Crystal & Space group & Functional & Volume [Å³ per atom] & experimental value \\
\hline
Sc3TlC & Pm-3m & r²SCAN & 18.7 & - \\
BaAlO₂(O₂) & P1, #1 & r²SCAN & 15.6 & - \\
Ti₂MnFeRuCu & P4/nmm, #129 & r²SCAN & 13.7 & - \\
MnRuCu₃As & P2₁/m, #11 & r²SCAN & 13.2 & - \\
ScSi3N5 & P63/mmc & r²SCAN & 9.9 & - \\
GeSbSe₄ & P1̄, #2 & r2SCAN+rVV10 & 29.1 & - \\
Re₂RuZn₂P₃ & I4mm, #107 & r2SCAN+rVV10 & 13.9 & - \\
In₃O₄ & P1, #1 & r²SCAN & 13.9 & - \\
MnFe₃SiB₄ & P4₂mc, #105 & r²SCAN & 8.4 & - \\
Zn₃BN₃ & P6₃/m, #176 & r²SCAN & 12.2 & - \\
Cu₂O & Fd3̄m, #227 & r²SCAN & 24.5 & Cu2O (Pn-3m): volume 12.96 Å³/atom (diffraction) \\
LaYTiO5 & P21/c & r²SCAN & 14.2 & - \\
Al₃C₂N & P2/m, #10 & r²SCAN & 11.1 & - \\
WFe₅P₃ & Amm2, #38 & r²SCAN & 12.0 & - \\
Li₃NbO₃ & Pmn2₁, #31 & r²SCAN & 9.2 & - \\
ScGa & Cmcm & r²SCAN & 19.9 & volume 19.98 Å³/atom (diffraction) \\